Simulation summary

Q: What does PET-OMat-S (machine-learned potential) give for the C1 Ge3(11-20) surface [P3m1] (7.1-Å-thick slab)?
A: The surface energy per unit area is 0.3 J/m².

Q: What does DFT-PBE give for the (010) surface of GeSi2N4 [P21/m] (7.4 Å film)?
A: The E_vac − E_CBM is 4.7 eV.

Task: estimate the HSE06@PBE result for a neutral sulfur-on-selenium antisite in Hg1 S3 Se1 Zn3 [P3m1] (simulation box of 32 atoms).
Answer: calculated maximum bandgap in the neighbourhood of the Fermi energy 1.882 eV and calculated E_LUMO − E_HOMO 1.882 eV

Q: What does DFT-PBEsol give for In3Al3Sb2P2As2 [Cm]?
A: The mean bond length at the P site for 4-fold coordination is 2.467 Å and the mean bond length at the Sb site for 4-fold coordination is 2.736 Å.

Q: What does DFT-PBE give for rock salt CdTe [Fm-3m] (remark: doubtful)?
A: The DOS within ~0.4 eV of E_F is 0.343 states/eV per atom.

When bulk Cd1 Cl2 (R-3m) is measured, the band gap is 6.4 eV (single crystal, near-normal-incidence reflectance).
Task: estimate the r2SCAN+D4 result for a 2D sheet of Cd1 Cl2 [R-3m] (N = 4 layers).
Answer: calculated E_gap 4.3 eV

Q: What does DFT-r2SCAN give for HgZnTe2 [R3m] (remark: doubtful: it includes the strain energy of another functional's geometry)?
A: The formation energy per atom is -0.4 eV/atom.

Q: What does DFT-PBEsol give for the neutral boron interstitial in simple cubic Ge (simulation box of 32 atoms)?
A: The largest displacement magnitude among host-lattice atoms is 0.075 Å.

Q: What does r2SCAN+rVV10 give for a sheet of ZrSnS2Se2 [Pm] (3 layers)?
A: The work function is 6.2 eV.

Task: estimate the DFT-PBEsol result for Br substituting for S in pyrite-type CdS2 [Pa-3] (1 in 16).
Answer: largest on-site spin moment 0.376 μB

Measurements on bulk Pd (Fm-3m) find a band gap of 0 eV (a metal, no gap).
Q: What does RPBE give for the Pd(111) surface (6.7-Å-thick slab)?
A: The calculated E_gap is 0.0 eV.

In the lab, Pt (Fm-3m) shows a mean surface energy of 2.49 J/m² (by extrapolating the liquid's surface tension to 0 K).
Q: What does MACE-MPA-0 (machine-learned potential) give for the Pt(110) surface (9.7-Å-thick slab)?
A: The surface energy per unit area is 2.1 J/m².

Task: estimate the DFT (LDA) result for the C2 Mo1 S2 W1(010) surface [Cm] (5.6-Å-thick slab).
Answer: work function 5.5 eV

Task: estimate the DFT-PBEsol result for As1 Nb1 P1 Ta1 [Imm2] (remark: doubtful: it includes the strain energy of another functional's geometry).
Answer: formation energy per atom -0.9 eV/atom

Task: estimate the PET-OMat-S (machine-learned potential) result for La6 Mg1 Pb1 [P1].
Answer: atomic volume 34 Å³/atom

Experiment gives bulk InSe (rhombohedral, R3m) a smallest direct gap of 1.35 eV.
Q: What does HSE06@PBE give for a 2D sheet of rhombohedral InSe (layer count 1)?
A: The calculated smallest direct gap is 2.371 eV.

Q: What does DFT-PBEsol give for the (110) surface of L10 CoPt [P4/mmm] (9.4 Å film)?
A: The DOS within ~0.2 eV of E_F is 1.415 states/eV per atom, the spin polarization near the Fermi level is -67.44 % and the largest on-site spin moment is 2.009 μB.

Q: What does PET-OMat-S (machine-learned potential) give for Bi1 Ge2 Sb1 Ta2 [P4mm]?
A: The atomic volume is 20 Å³/atom.

Task: estimate the rev-vdW-DF2 result for Si substituting for B (site 1 of 2) in BN [P-6m2] (1 in 18).
Answer: net magnetic moment of the simulation cell (spin only) 1 μB and largest on-site spin moment 0.265 μB

Task: estimate the r2SCAN+D3(BJ) result for a 2D sheet of rhombohedral Sb2Se3 (layer count 1).
Answer: avg. NN distance r_NN 2.826 Å, out-of-plane distance between the outermost atoms 6.862 Å and a 4.012 Å

Q: What does DFT-HSE06 give for the A-type Sc2O3(0001) surface (16.6-Å-thick slab)?
A: The E_vac − E_CBM is 2.5 eV.

Task: estimate the PBE+D2 result for a sheet of VAsBr [P3m1] (1 layer).
Answer: magnetization M 0.3 μB/atom

Q: What does DFT (LDA) give for a neutral missing silicon atom (site 7 of 7) in C5 Ge2 Si7 [P1] (relative to the pure elements, supercell of 28 atoms) (remark: doubtful: it includes the strain energy of another functional's geometry)?
A: The defect formation energy is 0.9 eV.

In the lab, bulk HfO2 (monoclinic, P21/c) shows a band gap of 5.8 eV.
Q: What does DFT-PBE give for the monoclinic HfO2(010) surface (7.7-Å-thick slab)?
A: The calculated E_gap is 2.2 eV.

Q: What does PBE+D3(BJ) give for a 2D sheet of Mo2 S6 Zr1 [Cm] (N = 2 layers)?
A: The work function is 6.0 eV.

Task: estimate the DFT-PBEsol result for a neutral H interstitial in R8 Si [R-3] (32-atom cell, from the pure elements).
Answer: defect formation energy 0.7 eV

Q: What does DFT-PBEsol give for a (0001) surface slab of Ti (ca. 12 Å thick, outermost titanium exchanged for tantalum)?
A: The DOS within ~0.2 eV of E_F is 1.629 states/eV per atom.

Q: What does PET-MAD-S 1.6 (machine-learned potential) give for a neutral missing tellurium atom (site 2 of 3) in Mg1 S3 Te3 Zn5 [Pm] (relative to the pure elements, supercell of 24 atoms)?
A: The defect formation energy is 3.3 eV.

Task: estimate the r2SCAN+rVV10 result for manganese-site bismuth in Mn1 S1 [I-4m2] (site fraction 1/16).
Answer: net magnetic moment of the simulation cell (spin only) 4 μB and largest on-site spin moment 4.126 μB

Task: estimate the DFT-PBE result for Cd2 Se1 Te1 [P-4m2].
Answer: highest zone-center phonon frequency of the computed cell 158.6 cm-1 and excess enthalpy over a mechanical mixture of F-43m CdTe and F-43m CdSe 13.76 meV atom⁻¹

Q: What does DFT-PBEsol give for Al4 Mg1 Se8 Zn1 [F-43m]?
A: The atomic volume is 22 Å³/atom.

Q: What does PBE0@PBE give for a 2D sheet of Cl2 Nb1 S2 [C2/m] (layer count 1)?
A: The ionization potential (IP) is 6.4 eV.